formula & symmetry & system & experiment & theory & remark & result \\
\hline
monoclinic Si$_7$C$_6$Ge & Cm, no. 8 & at 8 GPa & - & AM05 & - & DOS within ~0.4 eV of E$_F$ 0.154 states/eV per atom \\
rhombohedral SnZrO$_3$ & R3m, no. 160 & +0.5% biaxial strain in the (0001) plane & - & r²SCAN & - & calculated direct gap E$_g$,dir 3.187 eV \\
monoclinic MgZrO$_3$ (magnesium zirconate) & Cm, no. 8 & -1.2% biaxial strain in the (001) plane & - & rigid-ion Morse (force field) & - & volume 12.0 Å3/atom \\
zinc-blende cadmium telluride & - & +3.6% uniaxial strain along [001] & unstrained CdTe (F-43m): highest zone-centre phonon = 141 cm⁻¹ (Raman scattering) & PBE+D3(BJ) & without LO-TO splitting & highest optical phonon frequency at Γ 143 cm⁻¹ \\
orthorhombic Ti$_2$HfVSi$_8$ & C222, no. 21 & - & - & r²SCAN & - & volume 14.1 Å3/atom \\
cubic ZrCoSb & F$\bar{4}$3m, no. 216 & on the lattice of ZrCoBi & - & WC & - & electron effective mass 1.84 m_0 \\
KBiSn2O6 & Amm2 & +1% uniaxial strain along [010] & - & GGA-PBE & - & electron effective mass 0.31 m_0 \\
trigonal In$_2$CeAs$_2$ & P$\bar{3}$m1, no. 164 & - & - & GGA-PBE & - & volume 26.9 Å3/atom \\
rhombohedral InGaSe$_2$ & R3m, no. 160 & - & - & DFT-LDA & - & lowest ω$_{opt}$(Γ) (< 0 if imaginary) 47.30 cm⁻¹ \\
rhombohedral TlBiS$_2$ (thallium bismuth sulfide) & R$\bar{3}$m, no. 166 & - & band gap = 0.4 eV & LAK & - & calculated energy band gap 0.85 eV \\
trigonal PbSi$_2$C$_2$Sn & P3m1, no. 156 & -3.6% uniaxial strain along [0001], other dimensions held & - & rev-vdW-DF2 & - & average nearest-neighbor distance 2.110 Å; shortest center-to-vertex distance in the Sn coordination polyhedron 2.244 Å; maximum distance from Sn to its first-shell neighbors 2.324 Å \\
zinc-blende cadmium sulfide & - & +1% uniaxial strain along [111] & unstrained CdS (sphalerite, F-43m): band gap = 2.42 eV (298 K) & AM05 & - & calculated direct gap E$_g$,dir 1.232 eV \\
pyrochlore Y$_2$Mn$_2$O$_7$ & - & - & volume = 11.06 Å³/atom (298 K, diffraction) & PBE+U & - & volume 11.4 Å3/atom \\
rhombohedral Na$_2$SiMoO$_6$ & R$\bar{3}$, no. 148 & - & - & GGA-PBE & - & calculated energy band gap 1.60 eV \\
tetragonal Pb$_3$Mg$_3$S$_2$Se$_4$ & P4mm, no. 99 & - & - & GGA-PBEsol & doubtful: it includes the strain energy of another functional's geometry & formation energy from the elements -0.84 eV atom⁻¹ \\
VSnPtSe6 & P3m1 & +2% biaxial strain in the (0001) plane & - & r²SCAN & - & DOS within ~0.2 eV of E$_F$ 0.388 states/eV per atom; near-E$_F$ spin polarization 74.32 %; maximum spin magnetic moment on a single atom 1.758 μ_B \\
trigonal Al$_3$P$_2$As & P3m1, no. 156 & +1% uniaxial strain along [0001], other dimensions held & - & GGA-PBE & - & lowest ω$_{opt}$(Γ) (< 0 if imaginary) 54.13 cm⁻¹; relative permittivity ε$_r$ (electronic contribution, averaged over directions) 8.621 \\
cubic RuRhAl$_2$ & Fm$\bar{3}$m, no. 225 & on the lattice of RuCoAl2 & - & GGA-PBEsol & - & DOS within ~0.2 eV of E$_F$ 0.264 states/eV per atom; average Fermi velocity 8.433 10⁵ m/s; G$_{VRH}$ 155.5 GPa; E$_{Hill}$ 395.2 GPa; elastic tensor component C$_{11}$ 494.9 GPa; elastic tensor component C$_{12}$ 184.3 GPa \\
Ge4Sn & I-4m2 & - & - & GFN1-xTB (tight binding) & - & bulk modulus B$_0$ 68 GPa \\
rhombohedral SnCdTe$_2$ & R$\bar{3}$m, no. 166 & at 3 GPa & - & GGA-PBEsol & - & unit cell dimension a 4.295 Å; lattice parameter c 20.62 Å; calculated density 7.351 g cm⁻³; average nearest-neighbor distance 2.995 Å; average Cd-site bond length (6 nearest neighbors) 2.971 Å \\
monoclinic W$_6$C$_5$ & C2/m, no. 12 & - & - & GGA-PBE & - & volume 11.0 Å3/atom \\
tetragonal Cu$_2$SiO$_4$ & I4$_1$/amd, no. 141 & +1.5% uniaxial strain along [001] & - & GGA-PBEsol & doubtful & DOS within ~0.4 eV of E$_F$ 0.275 states/eV per atom; longitudinal stress in uniaxial tension (+) or compression (−) 0.155 GPa \\
cubic LiOsCa$_2$O$_6$ & Fm$\bar{3}$m, no. 225 & - & - & GGA-PBE & - & calculated density 5.364 g cm⁻³; average nearest-neighbor distance 2.068 Å; unit cell dimension a 7.732 Å; average Ca-site bond length (12 nearest neighbors) 2.734 Å \\
LaRu3Si2 & P6/mmm & started as P63/m & LaRu3Si2 (P63/m): volume = 16.55 Å³/atom (diffraction) & SevenNet-0 (machine-learned potential) & - & volume 16.9 Å3/atom \\
trigonal AuCuSnBi & P3m1, no. 156 & - & - & rSCAN & doubtful & average Fermi velocity 8.435 10⁵ m/s \\
hexagonal Mn$_2$SeTe & P$\bar{6}$m2, no. 187 & - & - & SCAN & - & maximum spin magnetic moment on a single atom 4.154 μ_B \\
cubic Sr$_2$CaMoO$_6$ & Fm$\bar{3}$m, no. 225 & at 3 GPa & - & GGA-PBEsol & - & lowest ω$_{opt}$(Γ) (< 0 if imaginary) -192.8 cm⁻¹ \\
tetragonal SrCaHf$_2$O$_6$ & P4/mmm, no. 123 & - & - & PBE+U & - & calculated energy band gap 3.71 eV \\
monoclinic LaYTaNbO$_8$ & P2, no. 3 & +1.5% biaxial strain in the (001) plane & - & GGA-PBEsol & - & unit cell dimension a 5.266 Å; unit cell dimension b 5.631 Å; lattice parameter c 5.314 Å; calculated density 6.683 g cm⁻³; average nearest-neighbor distance 1.991 Å; shortest center-to-vertex distance in the La coordination polyhedron 2.383 Å \\
MnTe & P63/mmc & +3.6% biaxial strain in the (0001) plane & MnTe (P63/mmc): band gap = 1.3 eV (roughly, an indirect gap, at liquid-helium temperature, on a bulk sample) & PBEsol+SOC & - & calculated energy band gap 0.00 eV \\
trigonal ScGaN$_2$ & P3m1, no. 156 & - & - & HSEsol & - & calculated energy band gap 3.26 eV \\
tetragonal LuPt$_2$Si$_2$ & I4/mmm, no. 139 & - & volume = 16.67 Å³/atom (diffraction) & MACE-MPA-0 (machine-learned potential) & - & volume 16.7 Å3/atom \\